| crystal | symmetry | case | method | result | experiment |
|---|---|---|---|---|---|
| hafnium tantalum titanium nitride (Hf₃TaTi₂N₆) | C2/m, No. 12 | - | r²SCAN | mass density 11.51 g/cm3; mean nearest-neighbor separation 2.188 Å; a-axis length 9.872 Å; unit-cell edge length b 4.423 Å; cell parameter along the c axis 6.245 Å; β (conventional cell) 108.4 deg | - |
| W₄Ag intermetallic | I4/mmm, No. 139 | - | GGA-PBE | atomic volume 16.5 A^3/atom | - |
| Mg₂SnGeO₆ | R3, No. 146 | - | MACE-MPA-0+D3(BJ) (machine-learned potential) | bulk modulus 182 GPa | - |
| B1 SrO | - | - | TPSS | E_form -2.79 eV per atom | formation enthalpy -592 kJ/mol (298 K, Kubaschewski thermochemical tables) |
| CdS | P63mc | on the lattice of CdSe | GGA-PBE | Hill-averaged shear modulus G_H 18.06 GPa; VRH-averaged elastic modulus E 44.34 GPa; single-crystal elastic constant C11 53.02 GPa; single-crystal elastic constant C12 16.88 GPa; single-crystal elastic constant C13 12.03 GPa | unstrained CdS (P63mc): C13 51 GPa; unstrained CdS (greenockite, P63mc): C11 86.5 GPa (single crystal, 298 K); unstrained CdS (hexagonal, P63mc): shear modulus 15 GPa (293 K, polycrystal average from single-crystal data), Young's modulus 42 GPa (polycrystal, 293 K); unstrained CdS (wurtzite, P63mc): C12 53.3 GPa |
| ordered Hf₀.₇₅Zr₀.₂₅N | C2/m, No. 12 | +2% [001] uniaxial strain | PET-OMat-S (machine-learned potential) | atomic volume 11.9 A^3/atom | - |
| BaLa2CoO5 | P4/mbm | - | r²SCAN | net magnetic moment μ 0.00 μB per atom | - |
| scandium indium aluminum nitride (ScIn₄AlN₆) | Cm, No. 8 | -2% [100] uniaxial strain | GGA-PBE | calculated bandgap 0.82 eV | - |
| Cs₂Nb₂I₃Br₃ | Amm2, No. 38 | (001)-plane biaxial strain: +1%, cell clamped out of plane | LDA | calculated bandgap 0.68 eV | - |
| magnesium beryllium arsenide (MgBe₂As₂) | P3̄m1, No. 164 | - | LDA | lowest optical phonon frequency at Γ (imaginary shown as negative) 98.18 cm⁻¹; relative permittivity ε_r (electronic contribution, averaged over directions) 10.66; static refractive index n(0) averaged over directions 3.265 | - |
| hafnium zirconium titanium oxide (Hf₂ZrTiO₈) | Pm, No. 6 | (001)-plane biaxial strain: -2.4%, cell clamped out of plane | GGA-PBEsol | harmonic mean of the directional hole effective masses 1.718 m₀; E_strained − E_unstrained 16.43 meV atom⁻¹; avg. in-plane stress (+ = tension) -10.25 GPa | - |
| NbSSe | P6̄m2, No. 187 | P6̄m2 ordered phase, 35% dissimilar pairs | PBE+D3(BJ) | atomic volume 19.2 A^3/atom | - |
| SrZrZn4Sb4 | P2/m | +3% biaxial strain in the (001) plane, other dimensions held | PET-OMat-S (machine-learned potential) | E_strained − E_unstrained 13.99 meV atom⁻¹; avg. in-plane stress (+ = tension) 2.761 GPa | - |
| sodium gold telluride (NaAuTe) | P6₃/mmc, No. 194 | -1% [0001] uniaxial strain | B3LYP | calculated min. direct gap 0.588 eV | - |
| ZrPCl | P-4m2 | at 1 GPa | vdW-DF-cx | effective mass of electrons 0.21 m₀ | - |
| fcc Co | - | - | GGA-PBE | single-crystal elastic constant C12 173.1 GPa; single-crystal elastic constant C44 147.7 GPa; maximum site-projected spin moment 1.736 Bohr magnetons; isotropic Poisson ratio (VRH) 0.290; polycrystalline longitudinal elastic wave velocity v_l 6.271 km/s; v_t (polycrystal) 3.407 km/s | C12 160 GPa (298 K), C44 92 GPa (298 K), Poisson's ratio 0.337 (β (fcc), 298 K); Co (P63/mmc): longitudinal speed of sound 5.73 km/s (polycrystal), transverse speed of sound 3.04 km/s; Co (cubic close-packed (fcc), nanocrystalline, Fm-3m): ordered moment 1.8 μB (film, 21.6 nm, for Co, 300 K, SQUID magnetometry) |
| beta-Si₃N₄ | - | relaxed from P63 | GGA-PBE | atomic volume 10.6 A^3/atom | volume 10.39 Å³/atom (150 K, diffraction) |
| strontium iron oxide (SrFeO₂) | P4/mmm, No. 123 | keeping the CaFeO₂ lattice | GGA-PBE | mean nearest-neighbor separation 2.074 Å; Sr-site bond length averaged over the 8 nearest neighbours 2.509 Å | - |
| InGaAlSb3 | P3m1 | - | GGA-PBEsol | atomic volume 30.7 A^3/atom | - |
| Ti₂NbMo₃ intermetallic | Cmmm, No. 65 | - | GGA-PBE | density of electronic states g(E) within roughly 0.2 eV on either side of the Fermi level 1.069 states/eV per atom | - |
| chalcopyrite MgSnAs₂ | - | - | GGA-PBE | mass density 4.254 g/cm3; mean nearest-neighbor separation 2.645 Å; a-axis length 6.152 Å; cell parameter along the c axis 12.08 Å; Sn-site bond length averaged over the 4 nearest neighbours 2.654 Å | - |
| ZrCuSiAs | P4/nmm, No. 129 | - | GGA-PBEsol | a-axis length 3.639 Å; cell parameter along the c axis 9.517 Å; mass density 6.792 g/cm3; mean nearest-neighbor separation 2.574 Å | a = 3.674, c = 9.571 Å |
| MnP-type PtGe | Pnma, No. 62 | - | LDA | E_form -0.51 eV per atom | formation enthalpy -90.79 kJ/mol (direct synthesis calorimetry) |
| PbCaNbSnO6 | F-43m | - | rSCAN | density of electronic states g(E) within roughly 0.2 eV on either side of the Fermi level 0.527 states/eV per atom | - |